First-principles data

formula	symmetry	system	experiment	theory	remark	result
SrTeO4	C2/c	neutral Sr_Te center, 24-atom supercell, elemental reference states	-	SevenNet-0 (machine-learned potential)	-	defect formation energy 2.59 eV
CsMnBr3	P63/mmc	-	ordered moment 3.3 μB (for Mn, neutron diffraction)	N12	not the ground state	maximum local spin moment 4.340 μ_B
ScCo4Sb2	P42/mnm	-	-	BEEF-vdW	-	calculated energy gap 0.00 eV
In4P3As	I212121	Ge substituting for As, 1 in 4	-	HSE06 hybrid DFT	-	calculated HOMO-LUMO energy gap ΔE_HL 0.000 eV; maximum local spin moment 0.240 μ_B